First-principles data

r2SCAN run on NbVGaC [P-6m2] finished: unscreened plasma frequency = 3.25 eV, rms electron group velocity at E_F = 3.41 ×10⁵ m/s, bulk resistivity × electron mean free path = 18.5 ×10⁻¹⁶ Ω m², minimum unscreened plasma frequency = 1.67 eV, largest intraband plasma frequency = 3.80 eV, product of bulk resistivity and mean free path (ρ_0λ) along the optimal axis = 14.0 ×10⁻¹⁶ Ω m²
r2SCAN run on Y4Pd2InGe4 [C2/m] finished: unscreened plasma frequency = 2.14 eV, rms electron group velocity at E_F = 3.76 ×10⁵ m/s, bulk resistivity × electron mean free path = 43.6 ×10⁻¹⁶ Ω m², minimum unscreened plasma frequency = 1.45 eV, largest intraband plasma frequency = 2.82 eV, product of bulk resistivity and mean free path (ρ_0λ) along the optimal axis = 27.0 ×10⁻¹⁶ Ω m²
r2SCAN run on BaIr4Ge6 [Fmm2] finished: unscreened plasma frequency = 2.08 eV, rms electron group velocity at E_F = 4.62 ×10⁵ m/s, bulk resistivity × electron mean free path = 57.4 ×10⁻¹⁶ Ω m², minimum unscreened plasma frequency = 0.74 eV, largest intraband plasma frequency = 2.99 eV, product of bulk resistivity and mean free path (ρ_0λ) along the optimal axis = 29.8 ×10⁻¹⁶ Ω m²
r2SCAN run on Ca4Au [Fdd2] finished: unscreened plasma frequency = 2.92 eV, rms electron group velocity at E_F = 4.12 ×10⁵ m/s, bulk resistivity × electron mean free path = 25.2 ×10⁻¹⁶ Ω m², minimum unscreened plasma frequency = 2.78 eV, largest intraband plasma frequency = 3.04 eV, product of bulk resistivity and mean free path (ρ_0λ) along the optimal axis = 23.1 ×10⁻¹⁶ Ω m²
r2SCAN run on LaCo3Si7 [R-3c] finished: unscreened plasma frequency = 1.77 eV, rms electron group velocity at E_F = 2.99 ×10⁵ m/s, bulk resistivity × electron mean free path = 52.8 ×10⁻¹⁶ Ω m², minimum unscreened plasma frequency = 1.43 eV, largest intraband plasma frequency = 1.91 eV, product of bulk resistivity and mean free path (ρ_0λ) along the optimal axis = 44.9 ×10⁻¹⁶ Ω m²
r2SCAN run on Sr2PdIn6 [P-3m1] finished: unscreened plasma frequency = 4.77 eV, rms electron group velocity at E_F = 6.96 ×10⁵ m/s, bulk resistivity × electron mean free path = 15.6 ×10⁻¹⁶ Ω m², minimum unscreened plasma frequency = 4.53 eV, largest intraband plasma frequency = 4.88 eV, product of bulk resistivity and mean free path (ρ_0λ) along the optimal axis = 14.9 ×10⁻¹⁶ Ω m²
r2SCAN run on BaSr3Au [Pm-3m] finished: unscreened plasma frequency = 2.42 eV, rms electron group velocity at E_F = 3.62 ×10⁵ m/s, bulk resistivity × electron mean free path = 34.0 ×10⁻¹⁶ Ω m²
r2SCAN run on Sc2HfRh5B2 [P4/mbm] finished: unscreened plasma frequency = 3.47 eV, rms electron group velocity at E_F = 5.83 ×10⁵ m/s, bulk resistivity × electron mean free path = 24.6 ×10⁻¹⁶ Ω m², minimum unscreened plasma frequency = 1.33 eV, largest intraband plasma frequency = 5.71 eV, product of bulk resistivity and mean free path (ρ_0λ) along the optimal axis = 9.30 ×10⁻¹⁶ Ω m²
r2SCAN run on La2Ni4Ga5 [Fmmm] finished: unscreened plasma frequency = 3.48 eV, rms electron group velocity at E_F = 4.36 ×10⁵ m/s, bulk resistivity × electron mean free path = 18.5 ×10⁻¹⁶ Ω m², minimum unscreened plasma frequency = 2.64 eV, largest intraband plasma frequency = 3.96 eV, product of bulk resistivity and mean free path (ρ_0λ) along the optimal axis = 15.5 ×10⁻¹⁶ Ω m²
r2SCAN+rVV10 run on Na3PuTi2Te6 [C2/m] finished: unscreened plasma frequency = 0.18 eV, rms electron group velocity at E_F = 1.24 ×10⁵ m/s, minimum unscreened plasma frequency = 0.09 eV, largest intraband plasma frequency = 0.26 eV, spin polarization of the current = 100 %
r2SCAN run on FeNi2Ir [P4/mmm] finished: unscreened plasma frequency = 5.55 eV, rms electron group velocity at E_F = 5.23 ×10⁵ m/s, bulk resistivity × electron mean free path = 9.35 ×10⁻¹⁶ Ω m², minimum unscreened plasma frequency = 5.39 eV, largest intraband plasma frequency = 5.86 eV, product of bulk resistivity and mean free path (ρ_0λ) along the optimal axis = 7.89 ×10⁻¹⁶ Ω m²
r2SCAN run on TiPd6Al2 [C2/m] finished: unscreened plasma frequency = 3.91 eV, rms electron group velocity at E_F = 4.43 ×10⁵ m/s, bulk resistivity × electron mean free path = 15.4 ×10⁻¹⁶ Ω m², minimum unscreened plasma frequency = 3.42 eV, largest intraband plasma frequency = 4.15 eV, product of bulk resistivity and mean free path (ρ_0λ) along the optimal axis = 14.1 ×10⁻¹⁶ Ω m²
r2SCAN run on Ca2ZnGa3 [Fmmm] finished: unscreened plasma frequency = 4.30 eV, rms electron group velocity at E_F = 6.71 ×10⁵ m/s, bulk resistivity × electron mean free path = 19.0 ×10⁻¹⁶ Ω m², minimum unscreened plasma frequency = 3.47 eV, largest intraband plasma frequency = 5.46 eV, product of bulk resistivity and mean free path (ρ_0λ) along the optimal axis = 12.0 ×10⁻¹⁶ Ω m²
r2SCAN run on Sr3PtZn3 [C2/m] finished: unscreened plasma frequency = 2.98 eV, rms electron group velocity at E_F = 3.87 ×10⁵ m/s, bulk resistivity × electron mean free path = 24.8 ×10⁻¹⁶ Ω m², minimum unscreened plasma frequency = 2.23 eV, largest intraband plasma frequency = 3.49 eV, product of bulk resistivity and mean free path (ρ_0λ) along the optimal axis = 19.0 ×10⁻¹⁶ Ω m²
r2SCAN run on Ni8Pt6Zn [P-1] finished: unscreened plasma frequency = 4.43 eV, rms electron group velocity at E_F = 3.33 ×10⁵ m/s, bulk resistivity × electron mean free path = 11.4 ×10⁻¹⁶ Ω m², minimum unscreened plasma frequency = 4.32 eV, largest intraband plasma frequency = 4.60 eV, product of bulk resistivity and mean free path (ρ_0λ) along the optimal axis = 10.5 ×10⁻¹⁶ Ω m²
r2SCAN run on Pd3Pt2Bi2 [C2/m] finished: unscreened plasma frequency = 4.54 eV, rms electron group velocity at E_F = 5.07 ×10⁵ m/s, bulk resistivity × electron mean free path = 12.9 ×10⁻¹⁶ Ω m², minimum unscreened plasma frequency = 3.76 eV, largest intraband plasma frequency = 4.90 eV, product of bulk resistivity and mean free path (ρ_0λ) along the optimal axis = 11.3 ×10⁻¹⁶ Ω m²
r2SCAN+rVV10 run on NiPSe4 [C2/m] finished: unscreened plasma frequency = 2.70 eV, rms electron group velocity at E_F = 3.49 ×10⁵ m/s, bulk resistivity × electron mean free path = 25.2 ×10⁻¹⁶ Ω m², minimum unscreened plasma frequency = 1.94 eV, largest intraband plasma frequency = 3.31 eV, product of bulk resistivity and mean free path (ρ_0λ) along the optimal axis = 18.3 ×10⁻¹⁶ Ω m²
r2SCAN run on indium (In) [P63/mmc] finished: unscreened plasma frequency = 9.40 eV, rms electron group velocity at E_F = 14.9 ×10⁵ m/s, bulk resistivity × electron mean free path = 8.58 ×10⁻¹⁶ Ω m², minimum unscreened plasma frequency = 9.06 eV, largest intraband plasma frequency = 10.05 eV, product of bulk resistivity and mean free path (ρ_0λ) along the optimal axis = 7.93 ×10⁻¹⁶ Ω m² [expt.: In (I4/mmm): plasma energy 10.9 eV (unrestricted Drude plus two-Lorentz fit)]
r2SCAN run on Mo2N [Pbcn] finished: unscreened plasma frequency = 3.44 eV, rms electron group velocity at E_F = 3.00 ×10⁵ m/s, bulk resistivity × electron mean free path = 14.0 ×10⁻¹⁶ Ω m², minimum unscreened plasma frequency = 2.99 eV, largest intraband plasma frequency = 3.66 eV, product of bulk resistivity and mean free path (ρ_0λ) along the optimal axis = 12.2 ×10⁻¹⁶ Ω m²
r2SCAN run on BaCoAs2 [Fmm2] finished: unscreened plasma frequency = 2.29 eV, rms electron group velocity at E_F = 3.48 ×10⁵ m/s, bulk resistivity × electron mean free path = 34.1 ×10⁻¹⁶ Ω m², minimum unscreened plasma frequency = 0.72 eV, largest intraband plasma frequency = 3.26 eV, product of bulk resistivity and mean free path (ρ_0λ) along the optimal axis = 16.1 ×10⁻¹⁶ Ω m²
r2SCAN run on SrTiPt [P4/nmm] finished: unscreened plasma frequency = 3.36 eV, rms electron group velocity at E_F = 3.63 ×10⁵ m/s, bulk resistivity × electron mean free path = 16.8 ×10⁻¹⁶ Ω m², minimum unscreened plasma frequency = 1.43 eV, largest intraband plasma frequency = 3.99 eV, product of bulk resistivity and mean free path (ρ_0λ) along the optimal axis = 11.9 ×10⁻¹⁶ Ω m²
r2SCAN run on ordered Mg0.5Zn0.5Au [P63/mmc] finished: unscreened plasma frequency = 7.08 eV, rms electron group velocity at E_F = 10.0 ×10⁵ m/s, bulk resistivity × electron mean free path = 10.4 ×10⁻¹⁶ Ω m², minimum unscreened plasma frequency = 6.20 eV, largest intraband plasma frequency = 7.48 eV, product of bulk resistivity and mean free path (ρ_0λ) along the optimal axis = 9.54 ×10⁻¹⁶ Ω m²
r2SCAN run on IrPt2B2 [C2/m] finished: unscreened plasma frequency = 4.63 eV, rms electron group velocity at E_F = 5.98 ×10⁵ m/s, bulk resistivity × electron mean free path = 14.2 ×10⁻¹⁶ Ω m², minimum unscreened plasma frequency = 3.81 eV, largest intraband plasma frequency = 5.08 eV, product of bulk resistivity and mean free path (ρ_0λ) along the optimal axis = 12.1 ×10⁻¹⁶ Ω m²
r2SCAN run on ordered SrGa1.5Al0.5 [P-6m2] finished: unscreened plasma frequency = 3.66 eV, rms electron group velocity at E_F = 5.63 ×10⁵ m/s, bulk resistivity × electron mean free path = 22.2 ×10⁻¹⁶ Ω m², minimum unscreened plasma frequency = 2.54 eV, largest intraband plasma frequency = 4.10 eV, product of bulk resistivity and mean free path (ρ_0λ) along the optimal axis = 18.0 ×10⁻¹⁶ Ω m²
r2SCAN run on YPd3Ga4 [P4/mmm] finished: unscreened plasma frequency = 6.34 eV, rms electron group velocity at E_F = 7.84 ×10⁵ m/s, bulk resistivity × electron mean free path = 9.98 ×10⁻¹⁶ Ω m², minimum unscreened plasma frequency = 5.01 eV, largest intraband plasma frequency = 6.91 eV, product of bulk resistivity and mean free path (ρ_0λ) along the optimal axis = 8.48 ×10⁻¹⁶ Ω m²
r2SCAN+rVV10 run on Sr3InO [C2/m] finished: unscreened plasma frequency = 1.89 eV, rms electron group velocity at E_F = 3.87 ×10⁵ m/s, bulk resistivity × electron mean free path = 60.6 ×10⁻¹⁶ Ω m², minimum unscreened plasma frequency = 0.71 eV, largest intraband plasma frequency = 3.01 eV, product of bulk resistivity and mean free path (ρ_0λ) along the optimal axis = 26.5 ×10⁻¹⁶ Ω m²
r2SCAN run on LaGeSi [Imma] finished: unscreened plasma frequency = 4.65 eV, rms electron group velocity at E_F = 6.36 ×10⁵ m/s, bulk resistivity × electron mean free path = 15.4 ×10⁻¹⁶ Ω m², minimum unscreened plasma frequency = 4.55 eV, largest intraband plasma frequency = 4.76 eV, product of bulk resistivity and mean free path (ρ_0λ) along the optimal axis = 14.7 ×10⁻¹⁶ Ω m²
r2SCAN run on Sc4PdAgGa2 [R-3m] finished: unscreened plasma frequency = 3.41 eV, rms electron group velocity at E_F = 4.09 ×10⁵ m/s, bulk resistivity × electron mean free path = 19.1 ×10⁻¹⁶ Ω m², minimum unscreened plasma frequency = 3.40 eV, largest intraband plasma frequency = 3.43 eV, product of bulk resistivity and mean free path (ρ_0λ) along the optimal axis = 19.0 ×10⁻¹⁶ Ω m²
r2SCAN run on MnFeRuGe [F-43m] finished: unscreened plasma frequency = 3.23 eV, rms electron group velocity at E_F = 2.93 ×10⁵ m/s, bulk resistivity × electron mean free path = 15.1 ×10⁻¹⁶ Ω m²
r2SCAN+rVV10 run on NiAsTe4 [P2/m] finished: unscreened plasma frequency = 3.24 eV, rms electron group velocity at E_F = 4.21 ×10⁵ m/s, bulk resistivity × electron mean free path = 21.5 ×10⁻¹⁶ Ω m², minimum unscreened plasma frequency = 3.07 eV, largest intraband plasma frequency = 3.36 eV, product of bulk resistivity and mean free path (ρ_0λ) along the optimal axis = 20.0 ×10⁻¹⁶ Ω m²
r2SCAN run on Y2Ni7 [R-3m] finished: unscreened plasma frequency = 2.85 eV, rms electron group velocity at E_F = 2.38 ×10⁵ m/s, bulk resistivity × electron mean free path = 16.1 ×10⁻¹⁶ Ω m², minimum unscreened plasma frequency = 2.31 eV, largest intraband plasma frequency = 3.09 eV, product of bulk resistivity and mean free path (ρ_0λ) along the optimal axis = 14.0 ×10⁻¹⁶ Ω m²
r2SCAN run on ordered Sr1.5Ca3.5Ga2 [C2/m] finished: unscreened plasma frequency = 1.25 eV, rms electron group velocity at E_F = 1.95 ×10⁵ m/s, bulk resistivity × electron mean free path = 67.8 ×10⁻¹⁶ Ω m², minimum unscreened plasma frequency = 1.09 eV, largest intraband plasma frequency = 1.34 eV, product of bulk resistivity and mean free path (ρ_0λ) along the optimal axis = 60.6 ×10⁻¹⁶ Ω m²